Compound; Space group; System; Method; Remark; Result; expt.
FeAsS; P21/c; (001) surface, 5.3 Å film; PW91; doubtful: it includes the strain energy of another functional's geometry; surface energy 1.07 J/m²; -
(010)-oriented Sr2PbO4-type Cd₂O₄Sn surface; -; thickness t = 5.0 Å; LDA; -; ionization potential 5.96 eV; -
rock-salt ZrN; Fm-3m; (001) surface, 4.6 Å film; rev-vdW-DF2; -; computed band gap 0.00 eV; bulk ZrN (Fm-3m): band gap 0 eV (a metal, no gap)
O₄TiZr; I4̄m2; -; GGA-PBE; -; highest zone-centre vibration of the computed cell 809.2 cm⁻¹; -
Zn3SSe2; P63mc; (10-10) surface, 10.3 Å film; RPBE; -; ionization potential 5.81 eV; -
(112̄0)-oriented delafossite CuInO₂ surface; -; thickness t = 10.1 Å; HSE06+D3(BJ); -; computed band gap 1.38 eV; -
CuInSe2; Pmn21; (100) surface, 8.3 Å film; HSE; -; electron affinity 4.37 eV; CuInSe2 (chalcopyrite, I-42d): electron affinity 4.6 eV (300 K)
(112̄0)-oriented CCdSeZr surface; P3m1; thickness t = 4.0 Å; GGA-PBE; -; electron affinity 2.98 eV; -